Computed values

CuGd₁₁SiS₁₅ [P1] / r²SCAN / calculated E_gap: 0.44 eV
perovskite rubidium manganese fluoride [Pm3̄m] / r²SCAN / ΔEf: -3.00 eV/atom
Ba7Mn16P16 [P4/mmm] / r²SCAN / volumetric mass density: 4.71 g/cm³ / energy relative to competing phases: 14 meV per atom / cohesive energy (E_coh): 4.07 eV/atom
Tl₂AgCuTe₂ (thallium silver copper telluride) [Pmn2₁] / r²SCAN / volumetric mass density: 8.53 g/cm³ / energy relative to competing phases: 34 meV per atom / cohesive energy (E_coh): 2.79 eV/atom
ThCl2F2 [Cmcm] / r2SCAN+rVV10 / ΔEf: -3.52 eV/atom
Cs4Co2Al2O9 [P-3] / r2SCAN+U / highest magnetic moment on any atom: 2.97 μB / magnetisation μ0M: 0.00 T / energy gain of the FM state over the most stable alternative spin configuration: -8 meV per magnetic atom
Th-Mn-Co compound ThMnCo₄ [Cmmm] / r²SCAN / volumetric mass density: 9.65 g/cm³ / cohesive energy (E_coh): 4.77 eV/atom / DOS(EF): 0.69 per eV per atom
AgAlS2 [P3m1] / r2SCAN+rVV10 / volumetric mass density: 4.56 g/cm³ / energy relative to competing phases: 53 meV per atom / cohesive energy (E_coh): 4.11 eV/atom; vs experiment: AgAlS2 (chalcopyrite, I-42d): density 3.94 g/cm³
CsFe3O6 [P312] / r2SCAN+U / ΔEf: -1.48 eV/atom
NaMg₂CoH₄ (sodium magnesium cobalt hydride) [I4̄2m] / GGA-PBE / calculated minimum direct band gap: 1.63 eV
ThCo3 [R-3m] / r²SCAN / volumetric mass density: 11.21 g/cm³ / energy relative to competing phases: 54 meV per atom / cohesive energy (E_coh): 5.07 eV/atom / DOS(EF): 0.81 per eV per atom
HgVO3 [Pnma] / r2SCAN+U / net magnetic moment μ: 0.00 μ_B/atom
Ca₂PbS₃ (calcium lead sulfide) [P3̄m1] / r²SCAN / incompressibility: 60 GPa
Eu₂PF₂ [P3̄m1] / r²SCAN (remark: the magnetic order is undecided) / highest magnetic moment on any atom: 6.45 μB / magnetisation μ0M: 1.53 T / abs(P(EF)): 100 % / energy gain of the FM state over the most stable alternative spin configuration: 0.0 meV per magnetic atom
beryllium silicate [R3̄] / r2SCAN0 / V/N: 8.7 A^3/atom; vs experiment: volume 8.82 Å³/atom (diffraction)
Na₂AgNbO₂ (sodium silver niobium oxide) [P6̄m2] / r²SCAN / ΔEf: -1.58 eV/atom
indium selenide chloride [P3̄m1] / r2SCAN+rVV10 / ΔEf: -1.00 eV/atom
C₂NS₂Br₃ [P1̄] / r2SCAN+D4 / calculated minimum direct band gap: 1.56 eV
CsPaO₃ (cesium protactinium oxide) [Pm3̄m] / an optimally tuned hybrid (PBE-based, with a spin-orbit correction) / calculated lowest direct band gap minus fundamental band gap from the optimally tuned hybrid: 0.42 eV
iron antimonate [I4₁md] / r2SCAN+rVV10 / V/N: 11.0 A^3/atom
RhTeCl [C2/m] / evGW0 / calculated E_gap: 1.35 eV; vs experiment: band gap 0.7 eV (295 K, transmission EELS excitation onset)
Nd2NiRuO6 [P21/c] / r²SCAN / volumetric mass density: 7.54 g/cm³ / energy relative to competing phases: -16 meV per atom
Pd-Ga-Sn compound Pd₂GaSn [P6₃/mmc] / r²SCAN / net magnetic moment μ: 0.00 μ_B/atom
cesium tellurite [P3̄] / r²SCAN / net magnetic moment μ: 0.00 μ_B/atom
MgBeSi [Pnma], no spin / r²SCAN / V/N: 14.6 A^3/atom
GdLuNi4 [F-43m] / r²SCAN / ΔEf: -0.39 eV/atom
arsenic trioxide [Cc] / HSE / calculated E_gap: 5.08 eV; vs experiment: As2O3 (phase not stated): band gap 4.0 eV
La-Ag-Au compound LaAgAu [Pnma] / r²SCAN / V/N: 24.0 A^3/atom
Tl2Cd2Te3 [P63/mmc] / r²SCAN / net magnetic moment μ: 0.00 μ_B/atom
Sr₂HfReO₆ (strontium hafnium rhenium oxide) [P2₁/c] / r²SCAN / V/N: 13.1 A^3/atom
Ba₂FeAlO₆ (barium iron aluminum oxide) [P6₃mc] / r2SCAN+U / V/N: 12.6 A^3/atom
Sr(OH)Cl [P63mc] / r2SCAN+rVV10 / V/N: 18.2 A^3/atom